First-principles data

Calculations on Sc4Nb2Sn3N3 [C2/c] with r2SCAN meta-GGA yield an average Bader charge of Sc of 1.59 e, an average Bader charge of Nb of 1.11 e, an average Bader charge of Sn of -0.97 e and an average Bader charge of N of -1.90 e.

Calculations on monoclinic K4MnAs2S8 [P2/c, No. 13] with r2SCAN+rVV10 yield a density-of-states mass of conduction electrons of 8.2 m0, an effective density of states in the conduction band at 300 K of 5.9e+20 cm⁻³, a gap to the next-higher conduction band in the same spin channel of 0.00 eV, a DOS effective mass m*_DOS (holes) of 13 m0, a valence band effective density of states N_v at 300 K of 1.2e+21 cm⁻³ and a separation of the two highest valence bands in the VBM spin channel of 0.00 eV.

Calculations on monoclinic BiAlSe [P2_1/m, No. 11] with r2SCAN+rVV10 yield an effective mass of electrons of 0.50 m0.

With r2SCAN+rVV10 shifted to the HSE06 gap, we obtain for monoclinic Cs3CePm2S6 [C2/m, No. 12] a n(589 nm, E ⊥ ab) of 2.02, a refractive index along the b axis at 589 nm of 2.10 and a n_a(589 nm) of 2.10.

Calculations on the 119Sn Mössbauer spectrum of Zr2Mn3Sn [P63/mmc] with r2SCAN meta-GGA yield a Sn Mössbauer isomer shift with respect to CaSnO3 or SnO2 of 1.51 mm/s, a quadrupole splitting (QS) at the Sn site of 0.34 mm/s, a principal EFG component V_zz at the Sn site of -4.12 ×10²¹ V/m² and an EFG asymmetry (Sn) of 0.25.

Calculations on triclinic OsBr5Cl [P-1, No. 2] with r2SCAN+rVV10 yield a magnetization M of 0.00 μB/atom.

Calculations on monoclinic CsRb2UO4 [C2/m, No. 12] with r2SCAN+U yield a volume of 21.0 Å3/atom.

Calculations on MoO3 [Pc] with r2SCAN+rVV10 yield a volume of 12.9 Å3/atom. In experiments on MoO3 (Pnma), the volume is 12.69 Å³/atom (diffraction).

Calculations on orthorhombic Cu4Au11Zn9 [Cmmm, No. 65] with r2SCAN meta-GGA yield an average Bader charge of Cu of 0.24 e, an average Bader charge of Au of -0.56 e and an average Bader charge of Zn of 0.58 e.

With r2SCAN shifted to the HSE06 gap, we obtain for triclinic TlHg2InF8 [P-1, No. 2] a real part of the refractive index at 589 nm with the electric field 31° off the a axis of 1.77, a refractive index for 589 nm light polarised at an angle of 47° to the b-axis of 1.79 and a RI at 589 nm (49° from the c axis) of 1.86.

With r2SCAN+rVV10, we obtain for tetragonal NpI4Cl [I4/m, No. 87] a Np-projected spin moment magnitude from a calculation with spin-orbit coupling of 2.46 μB.

Calculations on Hf3MnAl3Ge2 [P-62m] with r2SCAN meta-GGA yield a K_0 of 131 GPa.

With r2SCAN meta-GGA, we obtain for monoclinic Zn3(AsO4)2 [P2_1/c, No. 14] an elastic stiffness C46 of 1.1 GPa.

With r2SCAN+rVV10, we obtain for monoclinic PdV2Te6 [C2/m, No. 12] a Fermi-level DOS including spin-orbit effects of 0.63 per eV per atom.

Calculations on NaNpCl6 [C2/m] with r2SCAN+rVV10 yield an energy separation between the spin-up and spin-down valence band maxima of 0.89 eV and an opposite-spin CBM relative to the overall CBM of 0.75 eV.

Calculations on cubic Pt2ZrIn [Fm-3m, No. 225] with r2SCAN meta-GGA yield an average Bader charge of Pt of -1.27 e, an average Bader charge of Zr of 1.85 e and an average Bader charge of In of 0.69 e.

With r2SCAN meta-GGA, we obtain for orthorhombic Hf4C2Sb [Cmcm, No. 63] an occupation n_5d per Hf atom of 3.0, an occupation n_2p per C atom of 3.4, an occupied C 2p band center relative to the Fermi level of -3.49 eV, an occupation n_5s per Sb atom of 1.4, an occupied Sb 5s band center relative to the Fermi level of -10.82 eV and an occupation n_5p per Sb atom of 3.6.

Calculations on triclinic CaLa2FeO6 [P-1, No. 2] with r2SCAN+U yield a volume of 12.9 Å3/atom.

Calculations on orthorhombic HfNi5Pt6 [Cmmm, No. 65] with r2SCAN meta-GGA yield a magnetic moment on the hafnium atom of -0.07 μB.

With r2SCAN+rVV10, we obtain for monoclinic Pd2AuF6 [C2/m, No. 12] an average Bader volume per Pd atom of 16.1 Å^3, an average Bader volume per Au atom of 18.1 Å^3 and an average Bader volume per F atom of 13.1 Å^3.

Calculations on orthorhombic BaPd2Ga2Al [Cmcm, No. 63] with r2SCAN meta-GGA yield a Pd quadrupolar coupling constant C_Q (absolute value) of 80.3 MHz, a highest Pd NQR frequency of 24.0 MHz, a principal EFG component V_zz at the Ga site of -8.03 ×10²¹ V/m², an EFG asymmetry (Ga) of 0.22, a Ga quadrupolar coupling constant C_Q (absolute value) of 33.2 MHz and a highest Ga NQR frequency of 16.7 MHz.

Calculations on trigonal K3USi2O8 [P-3m1, No. 164] with r2SCAN+U yield a principal EFG component V_zz at the Si site of -4.05 ×10²¹ V/m² and an EFG asymmetry (Si) of 0.00.

Calculations on orthorhombic NaEuTi2O6 [Pmn2_1, No. 31] with HSE06 hybrid DFT yield a calculated smallest direct gap of 2.98 eV.

With r2SCAN meta-GGA, we obtain for orthorhombic Ba4Zn3Si [Pmm2, No. 25] a K_0 of 24 GPa.